Computed values

HSE06 run on AsGaNa (space group C2/m, no. 12) finished: computed Eg (direct) = 0.947 eV
r2SCAN run on Mg3V2O8 (space group Cmce), +0.5% biaxial strain in the (001) plane finished: computed Eg (direct) = 3.711 eV; vs experiment: unstrained Mg3V2O8 (Cmce): optical gap = 3.85 eV (fundamental absorption boundary, optical absorption)
HSE06 run on AlBrCuGaS3 (space group Cm, no. 8), sheared by +3% between the [001] and [010] axes finished: computed Eg (direct) = 2.485 eV
PBEsol run on AlBa2O6V (space group Fm-3m, no. 225) finished: computed Eg (direct) = 1.434 eV
HSE06 run on BeHg4Se4Te (space group Imm2, no. 44) finished: computed Eg (direct) = 0.203 eV
r2SCAN run on Cd2HgMg2Te5 (space group R3m, no. 160) finished: computed Eg (direct) = 0.910 eV
HSE06 run on MgZn2P2 (space group P-3m1) finished: computed Eg (direct) = 2.163 eV, orientationally averaged effective hole mass (harmonic average) = 0.297 m₀
HISS run on FeGa12Ru3 (space group Amm2, no. 38), +3.6% (001) biaxial strain finished: computed Eg (direct) = 1.224 eV, elastic strain energy = 32.77 meV per atom, avg. in-plane stress (+ = tension) = 8.200 GPa
DD-r2SCANH+SOC run on rock-salt PbSe (space group Fm-3m), +0.5% biaxial strain in the (110) plane (remark: doubtful: the gap is so narrow that the bands may be crossed or inverted) finished: computed Eg (direct) = 0.181 eV; vs experiment: unstrained PbSe (rocksalt, Fm-3m): smallest direct gap = 0.29 eV (300 K, direct)
N12-SX run on BaN2SrZn (space group I4mm, no. 107) finished: computed Eg (direct) = 1.653 eV
HSE06 run on wolframite InTaO4 (space group P2/c) finished: computed Eg (direct) = 5.486 eV
optB88-vdW run on Al4InP4Sb (space group R3m, no. 160), +3% [11-20] uniaxial strain finished: computed Eg (direct) = 0.530 eV
HSE06 run on Mg2N4SiSn (space group I-42m, no. 121), pressure: 4 GPa finished: computed Eg (direct) = 3.352 eV
HSE06+D3(BJ) run on selenium (Se) (space group P3_121, no. 152), sheared by +1.5% between the [11-20] and [0001] axes finished: computed Eg (direct) = 1.200 eV; vs experiment: unstrained Se (P3221): smallest direct gap = 1.95 eV (at an unstated temperature)
r2SCAN+D3(BJ) run on Cl4NaOV (space group C2, no. 5), at the lattice parameters of NaTaOCl4 finished: computed Eg (direct) = 1.429 eV
HSE06 run on Cs2PoBrCl5 (space group I4mm) finished: computed Eg (direct) = 4.153 eV